MACE-MPA-0 (machine-learned potential) run on KNaSe (Pnma), (100) face, 8.1 Å thick layer finished: specific surface energy = 0.41 J m⁻²
r²SCAN run on Sc4InN5 (I4/m), Sn substituting for In, 1 in 4 finished: computed largest gap near EF = 1.268 eV, computed highest occupied to lowest unoccupied eigenvalue gap = 0.000 eV
r²SCAN+D3(BJ) run on ordered Ga0.8Al0.2P (Imm2), (100) face, 5.8 Å thick layer finished: ionization potential = 5.69 eV
GGA-PBE run on ZrS2 (P2_1/c) (remark: doubtful: it includes the strain energy of another functional's geometry) finished: ΔEf = -1.48 eV atom⁻¹; vs experimental value: ZrS2 (P-3m1): formation enthalpy = -138 kcal/mol (298 K)
rev-vdW-DF2 run on ordered MoS0.75Te1.25 (Pm) finished: mean nearest-neighbour (NN) distance of tellurium for a coordination number of 3 = 2.726 Å
MACE-MPA-0 (machine-learned potential) run on ordered Cs0.5Rb0.5TlBr0.5Cl2.5 (Imm2) finished: ΔEf = -1.40 eV atom⁻¹
PET-OMAD-S (machine-learned potential) run on ordered Ga0.4Al0.6P0.8As0.2 (R3m) finished: lowest ω_opt(Γ) (< 0 if imaginary) = 48.59 cm⁻¹
GGA-PBEsol run on Pb2SeS (P4/mmm) finished: atomic volume = 27.1 Å3/atom
EAM (force field) run on Ag (Fm-3m), (001) surface, 10.3 Å film finished: specific surface energy = 0.70 J m⁻²; vs experimental value: Ag (Fm-3m): mean surface energy = 1.14 J/m²
GGA-PBEsol run on AlAs (I-4m2), neutral As vacancy, under -1% of biaxial strain in the (001) plane, 32-atom cell (remark: doubtful: the moment doesn't fit the electron count, so bands are partly filled on this k-mesh) finished: total spin magnetic moment of the cell = 0.884 μB, max. atomic spin moment ms = 0.039 μB
PBEsol+D3(BJ) run on NaAgO2 (C2/m), (100) face, 8.4 Å thick layer finished: ionization potential = 5.38 eV
PET-OMat-S (machine-learned potential) run on Ni6Al7In2 (R3) finished: polycrystalline shear wave velocity = 3.596 km/s, elastic Debye temperature θD = 484.9 K
HSE run on ordered AlP0.5Sb0.5 (R3m), (11-20) face, 8.2 Å thick layer finished: ionization potential = 5.54 eV
PBE+D3(BJ) run on PdTa2N3Br3 (Cm) finished: average interlayer spacing = 5.759 Å
MACE-MPA-0 (machine-learned potential) run on YSc3B8 (P6/mmm) finished: VRH shear modulus G = 165.8 GPa, Young's modulus E in the Hill approximation = 393.6 GPa, second-order elastic constant C11 = 461.0 GPa, second-order elastic constant C12 = 66.42 GPa, second-order elastic constant C13 = 113.1 GPa, second-order elastic constant C33 = 378.2 GPa
RPBE run on FeOCl-type TiNBr, 2D slab, 1L nanosheet finished: ionization potential = 5.98 eV
DFT-LDA run on ordered TaW0.5Mo0.5S4 (Cm) finished: density of states within about 0.4 eV of the Fermi energy = 0.410 states/eV per atom
DFT-LDA run on ordered Sn0.25Si0.75C (P-43m) finished: electron effective mass m* = 0.47 m0
GGA-PBE run on WMoS4 (C2/m), sheet, 2 layers finished: computed smallest valence-to-conduction band gap at the same k-point = 1.671 eV; vs experimental value: bulk WMoS4 (alloy, P63/mmc): smallest direct gap = 1.92 eV (80 K, reflectance)
GGA-PBEsol run on CoCuSn2 (P-3m1), (11-20) face, 4.0 Å thick layer finished: E_vac − EF = 4.48 eV
GGA-PBE run on WN (P6_3/mmc), (10-10) face, 7.3 Å thick layer finished: E_vac − EF = 5.08 eV; vs experimental value: WN (phase not stated): work function = 5 eV (capacitor top electrode material)
GGA-PBEsol run on Mg3ZnCd2S3Se3 (P31m) finished: B0 = 56 GPa
GGA-PBE run on Zr3VO8 (Immm), (001) face, 3.4 Å thick layer finished: mean nearest-neighbour (NN) spacing = 1.973 Å, slab thickness between the outermost nuclei = 2.435 Å, smallest interatomic separation = 1.862 Å
GGA-PBEsol run on SrPd2Ge2 (I4/mmm), (100) face, 8.7 Å thick layer finished: mean nearest-neighbour (NN) spacing = 2.607 Å, slab thickness between the outermost nuclei = 6.806 Å, smallest interatomic separation = 2.452 Å
rev-vdW-DF2 run on ordered Sn0.5Ge0.5BiSbTe4 (C2/m) (remark: doubtful: the gap is so narrow that the bands may be inverted) finished: electron effective mass m* = 0.11 m0
PBEsol+D3(BJ) run on Sb3AsSe3 (R3m), S_As, substitution level 1/4 finished: total spin magnetic moment of the cell = 0.998 μB, max. atomic spin moment ms = 0.110 μB
GGA-PBE run on tetragonal Nb5Ge3, Bi_Ge (9-fold site), doped with 16.7% bismuth finished: unit-cell edge length a = 6.812 Å, c-axis lattice parameter = 12.19 Å, average bond length at the dopant site (9 nearest neighbors) = 2.832 Å, volume change per atom = 4.417 %
PET-OMAD-S (machine-learned potential) run on ZrTi2N3 (Immm), (001) face, 13.8 Å thick layer finished: specific surface energy = 3.20 J m⁻²
DFT-LDA run on GaScAl2O6 (R3) finished: computed bandgap energy = 4.30 eV
PBE+D3(BJ) run on ordered Ga0.5Al0.5Te (P3m1) finished: ΔEf = -0.30 eV atom⁻¹
GGA-PBE run on ordered Hf0.25Zr0.75O2 (P-42m), neutral V_Zr (site 1 of 2), 24 atoms/cell finished: total spin magnetic moment of the cell = 4 μB, max. atomic spin moment ms = 0.577 μB
rev-vdW-DF2 run on C (R-3m), 2D slab, N = 2 layers finished: mean nearest-neighbour (NN) spacing = 1.423 Å, height difference Δz between the highest and lowest atoms = 3.565 Å, average interlayer spacing = 3.565 Å